Experiment gives CuF2 (P21/c) a volume of 11.45 Å³/atom (diffraction). According to r2SCANh, monoclinic CuF2 in P21/c has a mean atomic volume of 11 Å³ per atom.

According to r2SCAN+D4, Tl3CuNb2Se12 in P21/c has a unit cell dimension a of 9.691 Å, a b of 13.440 Å, a lattice parameter c of 17.143 Å and a β angle of 118.20 deg.

Experiment gives Ru (P63/mmc) a = 2.704, c = 4.282 Å (diffraction). At the revPBE+D3 level, hcp Ru shows a unit cell dimension a of 2.688 Å and a lattice parameter c of 4.247 Å.

At the AM05 level, C15 V$_2$Ta in Fd$\bar{3}$m, #227 shows a stiffness matrix element C33 of 276 GPa, a stiffness matrix element C44 of 32.3 GPa and a stiffness matrix element C66 of 32.3 GPa.

According to r2SCAN, trigonal Ta$_2$MgBa$_3$O$_9$ in P$\bar{3}$m1, #164 has a calculated lowest direct bandgap of 4.04 eV.

In the lab, MnCO3 (R-3c) shows an ordered moment of 5 μB (calcite, for Mn). At the PBE+D3 level, rhodochrosite (MnCO₃) in R-3c, #167 (remark: D3 may have made this false) shows a m$_{spin}$(Mn) of 4.16 μB.

Experimentally, AuCu3 (Pm-3m) has a Debye temperature of 285 K (calorimetric, low-temperature limit). At the revPBE+D3 level, L12 AuCu$_3$ shows a longitudinal sound speed c$_l$ of 4.55 km/s, a S-wave velocity V$_S$ of 2.26 km/s and a Debye characteristic temperature of 321 K.

As measured, Cd2GeO4 (Pnma) has a = 11.12, b = 6.57, c = 5.19 Å (diffraction, on the paper's own axes). At the HSE06+D3 level, olivine Cd$_2$GeO$_4$ shows a unit cell dimension a of 11.095 Å, a b of 6.552 Å and a lattice parameter c of 5.188 Å.